HSEsol run on trirutile magnesium tantalate finished: volume per atom = 11 A^3/atom [expt.: volume = 11.38 Å³/atom (diffraction)]
r2SCAN+rVV10 run on Nb3SBr4Cl3 in P3m1 finished: bulk modulus B = 32 GPa
DFT-r2SCAN run on UNi4Pt(100) slab in F-43m finished: E_vac − EF = 4.7 eV
DFT-r2SCAN run on NaScRh2 in Fm-3m finished: net spin moment = 0.0 μ_B/atom
r2SCAN+rVV10 run on PrNi2Bi2(100) slab in P4/nmm, no spin finished: specific surface energy = 0.9 J m-2
DFT-r2SCAN run on SrVSe3(110) slab in P21 (remark: perhaps lowered by a distortion) finished: specific surface energy = 0.3 J m-2
DFT-r2SCAN run on Ti4NiSb2 in I4/mcm finished: formation enthalpy = -0.5 eV per atom
DFT-r2SCAN run on YAl in Cmcm finished: volume per atom = 26 A^3/atom
DFT-r2SCAN run on La2GeSi2 in Cmcm finished: formation enthalpy = -0.8 eV per atom
DFT-HSE06 run on wolframite-type manganese molybdate finished: formation enthalpy = -2.0 eV per atom [expt.: MnMoO4 (C2/m): formation enthalpy = -284.8 kcal/mol (298 K, solution calorimetry)]
r2SCAN+rVV10 run on Bi4O4Se3(011) slab in Amm2 finished: specific surface energy = 0.6 J m-2
r2SCAN+rVV10 run on As2S5 in Fdd2, (331) surface (remark: perhaps lowered by a distortion) finished: specific surface energy = 0.3 J m-2
r2SCAN+D4 run on Hf3Te2 in I4/mmm finished: formation enthalpy = -0.7 eV per atom
DFT-r2SCAN run on CrMnSb2 in P-3m1 finished: calculated Eg = 0.0 eV
r2SCAN+rVV10 run on Pd3Ge(211) slab in I4/mcm finished: E_vac − EF = 4.8 eV
DFT-HSE06 run on BaMn2Bi2 in P-3m1 finished: calculated minimum direct band gap = 0.98 eV
DFT-r2SCAN run on Mg3MoO6 in R3 finished: shear modulus G = 81 GPa, elastic modulus = 207 GPa
HSE06+D3 run on InSbSe3 in Pnma finished: volume per atom = 26 A^3/atom
DFT-r2SCAN run on Sr3MgSi8(12-32) slab in R32 finished: specific surface energy = 0.8 J m-2
DFT-PBEsol run on Ti2MoGe2 in P4/mbm finished: ρ = 7.35 g/cm^3, formation energy with respect to competing phases = -7 meV per atom, density of states at the Fermi energy = 0.34 per eV per atom
r2SCAN's bands fitted to HSE06's (with spin-orbit coupling) run on ZnInAsSe in Pmn21, temperature: 600, bands: hse06, carriers: holes, doping: 19 finished: band gap used in the calculation (HSE06 with spin-orbit coupling) = 1.07 eV
DFT-r2SCAN run on Ti8N5 in R-3m finished: ρ = 5.04 g/cm^3, formation energy with respect to competing phases = 25 meV per atom, cohesive energy of the solid = 6.32 eV per atom, density of states at the Fermi energy = 0.61 per eV per atom
DFT-r2SCAN run on TiRh2 in Cmmm finished: ρ = 9.87 g/cm^3, formation energy with respect to competing phases = 28 meV per atom, cohesive energy of the solid = 5.95 eV per atom, density of states at the Fermi energy = 0.67 per eV per atom
DFT-r2SCAN run on tetragonal Nb4N3(001) slab finished: specific surface energy = 1.8 J m-2
r2SCAN0 run on Mg3HgTe4 in P-43m finished: volume per atom = 34 A^3/atom
DFT-r2SCAN run on Pb4RhSb3O13 in R3m finished: maximum directional lattice thermal conductivity at 300 K from the Boltzmann transport equation with r2SCAN = 1.49 W/(m·K)
r2SCAN, harmonic run on CaMgPt in Pnma finished: lowest Γ-point optical phonon frequency (r2SCAN, negative if imaginary) = 61 cm-1, ω_max(Γ) (r2SCAN, no LO-TO splitting) = 268 cm-1, minimum r2SCAN phonon frequency at cell-doubling zone-boundary points (negative if imaginary) = 40 cm-1, r²SCAN minimum phonon frequency (negative if imaginary, otherwise set to 0) = 0 cm-1, r²SCAN maximum phonon frequency ω_max = 280 cm-1, mean phonon wavenumber at the r²SCAN level = 158 cm-1
r2SCAN0 run on Zn3Ta2O8 in C2/c finished: calculated minimum direct band gap = 6.64 eV, ρ = 7.24 g/cm^3, formation energy with respect to competing phases = -4 meV per atom [expt.: band gap = 4.5 eV (powder, UV-Vis diffuse reflectance)]
DFT-r2SCAN run on CaHf4N5 in I4/m finished: calculated Eg = 0.0 eV
r2SCAN+rVV10 run on keithconnite (Pd20Te7) finished: volume per atom = 17 A^3/atom
DFT-HSE06 run on Ca5Nb4O15 in P-3c1 finished: calculated Eg = 4.7 eV
DFT-r2SCAN run on Na2Zn2Si2O7(011) slab in Ama2 (remark: perhaps lowered by a distortion) finished: specific surface energy = 0.9 J m-2